Computed values

According to PBE, PdIr (space group Pmmn) (superlattice period 2 + 2) has a density of states within about 0.4 eV of the Fermi energy of 1.138 states/eV per atom.

According to PBEsol, NiCoFe (space group P3m1) has a density of states within about 0.4 eV of the Fermi energy of 1.249 states/eV per atom, an electron spin polarization in an energy window around E_F of -45.66 % and a highest spin moment of any atom of 2.347 Bohr magnetons.

At the r2SCAN level, Sn4TeSeS6 (space group C2) (superlattice period 1 + 1) shows a CBM effective mass of 0.35 m0.

According to r2SCAN, CdPb3Te2Se2 (space group Cm) (superlattice period 1 + 1) has a directionally averaged hole effective mass (harmonic mean) of 0.192 m0.

According to r2SCAN, HfZrTi2Si2Ge2 (space group Pm) (1 + 1 superlattice) has a volume of 16.6 Å^3/atom.

According to LDA, AlSb (space group F-43m) has a volume of 28.4 Å^3/atom. In experiments on it, the volume is 28.86 Å³/atom (diffraction).

According to optB88-vdW, SnZn2Ru4Ge (space group P4/mmm) (superlattice period 2 + 2) has a volume of 14.9 Å^3/atom.

At the PBE level, SnCsClBr2 (space group P4/mmm) shows a formation energy from the elements of -1.37 eV atom⁻¹.